DFT results

At the DFT (PBE) level, LaAl2P (space group P6222) shows a volumetric mass density of 4.211 g/cc, a mean distance to the closest neighbouring atom of 2.656 Å, a unit-cell parameter a of 6.022 Å, a c lattice constant of 8.431 Å and a mean distance d_avg of the 4 nearest atoms from the P site of 2.451 Å. At the DFT-LDA level, AuPdSn2 (space group P-3m1, no. 164) shows a volumetric mass density of 10.97 g/cc, a mean distance to the closest neighbouring atom of 2.733 Å, a unit-cell parameter a of 4.116 Å, a c lattice constant of 5.578 Å and a mean distance d_avg of the 8 nearest atoms from the Pd site of 2.733 Å. At the DFT (PBEsol) level, MgHg3SeTe3 (space group P4/mmm) shows a volumetric mass density of 8.722 g/cc, a mean distance to the closest neighbouring atom of 2.945 Å, a unit-cell parameter a of 5.930 Å, a c lattice constant of 5.889 Å and a mean distance d_avg of the 6 nearest atoms from the Mg site of 2.958 Å. At the DFT (PBE) level, CsCl-type RuSi shows a volumetric mass density of 8.471 g/cc, a mean distance to the closest neighbouring atom of 2.543 Å, a unit-cell parameter a of 2.936 Å and a mean distance d_avg of the 8 nearest atoms from the Ru site of 2.543 Å. Experimentally, it has a density of 8.5 g/cm³ (β, B2) and a = 2.913 Å (powder). At the DFT (PBEsol) level, Be3MgS3Se (space group R3m, no. 160) shows a volumetric mass density of 2.816 g/cc, a mean distance to the closest neighbouring atom of 2.162 Å, a unit-cell parameter a of 3.576 Å, a c lattice constant of 36.18 Å and a mean distance d_avg of the 4 nearest atoms from the Mg site of 2.432 Å. At the r2SCAN meta-GGA level, rock-salt NbC (space group Fm-3m) shows a volumetric mass density of 7.745 g/cc, a mean distance to the closest neighbouring atom of 2.241 Å, a unit-cell parameter a of 4.481 Å and a mean distance d_avg of the 6 nearest atoms from the C site of 2.241 Å. As measured, it has a density of 7.78 g/cm³ (B1 (rock salt)) and a = 4.47 Å (face centered cubic). According to DFT-LDA, CsSnF3 (space group Pm-3m) has a volumetric mass density of 5.193 g/cc, a mean distance to the closest neighbouring atom of 2.502 Å, a unit-cell parameter a of 4.621 Å and a mean distance d_avg of the 6 nearest atoms from the Sn site of 2.311 Å. According to DFT (PBEsol), WSn2 (space group P6222) has a volumetric mass density of 12.21 g/cc, a mean distance to the closest neighbouring atom of 2.887 Å, a unit-cell parameter a of 5.168 Å, a c lattice constant of 7.433 Å and a mean distance d_avg of the 14 nearest atoms from the Sn site of 3.129 Å.